Simulation summary

| crystal | space group | case | theory | average volume per atom [Å³/atom] | experiment |
|---|---|---|---|---|---|
| TiNb4 | C2/m | -0.8% uniaxial strain along [100] | DFT (r2SCAN) | 17.8 | - |
| MoCo2 | I41/amd | - | PET-OMat-S (machine-learned potential) | 12.0 | - |
| tellurium | Pm-3m | - | vdW-DF3-opt2 | 32.2 | Te (P3121): volume 34.00 Å³/atom (diffraction) |
| Si3As4 | P-43m | -3% uniaxial strain along [111] | DFT (r2SCAN) | 21.2 | - |
| VPdPt | Fmm2 | - | DFT (PBEsol) | 14.0 | - |
| AgCu5P | P4/mmm | +2.4% biaxial strain in the (100) plane | DFT (r2SCAN) | 13.5 | - |
| ZrAl3-type MnPd3 | - | +1% biaxial strain in the (100) plane | DFT (r2SCAN) | 15.0 | unstrained MnPd3 (I4/mmm): volume 14.83 Å³/atom (diffraction) |
| ordered Mg0.25Cd0.75Se0.5Te0.5 | Cmm2 | - | DFT (PBEsol) | 30.5 | - |
| Sc6Bi2SbSe3 | C2/m | - | PET-OMat-S (machine-learned potential) | 23.5 | - |
| ordered ZnSi0.25Ge0.75O3 | Cm | - | DFT (r2SCAN) | 13.0 | - |
| In2GeF6 | C2/m | - | PET-OMat-S (machine-learned potential) | 18.5 | - |
| ordered Si0.5Ge1.5N2O | P1 | +4.5% biaxial strain in the (001) plane | hybrid DFT (HSE06) | 14.1 | - |